First-principles data

rhombohedral LiO3Br in No. 160 | SevenNet-0 (machine-learned potential) | energy of formation -0.59 eV per atom [expt.: LiO3Br (phase not stated): formation enthalpy = -347 kJ/mol (298 K)]
ZrHfC in R3m | PBEsol | elastic Debye temperature 367.6 K
GaAlBAs3 in P3m1, +2% biaxial strain in the (11-20) plane | WC | energy relative to the unstrained cell 8.764 meV/atom | mean in-plane stress, positive in tension 3.494 GPa
SrAlSiH in P3m1, -1.5% biaxial strain in the (0001) plane | PBEsol on HSE06 bands + SOC (remark: doubtful) | electron mobility at 300 K (mean over directions) 142.1 cm²/(V s) | electron mobility at 300 K (in the strained plane, on average) 195.7 cm²/(V s) | electron mobility at 300 K (normal to the strained plane) 34.92 cm²/(V s)
NaCl, +0.75% isotropic strain within the (001) plane | optB88-vdW | lowest optical phonon at the zone centre (negative if imaginary) 166.2 cm⁻¹
hexagonal LaBr3 in No. 176 | RPBE | shear modulus (Hill average) 10.64 GPa | Young's modulus (Hill average) 27.56 GPa | elastic constant C11 29.64 GPa | elastic constant C12 11.26 GPa | elastic constant C13 23.92 GPa
fluorite-type PtSn2 in No. 225, ε_[111] = -1.5%, uniaxial | r2SCAN | volume 22.6 Å³ per atom [expt.: unstrained PtSn2 (Fm-3m): volume = 22.25 Å³/atom (diffraction)]
cubic K2NiF6 in No. 225, at the lattice parameters of Rb2NiF6 | PBE | calculated smallest direct gap 1.779 eV